Benchmark for Li2MgSn (Fm-3m)

Lattice constant a
- calculated, GGA-PBE: 6.681 Å
- expt.: 6.764 Å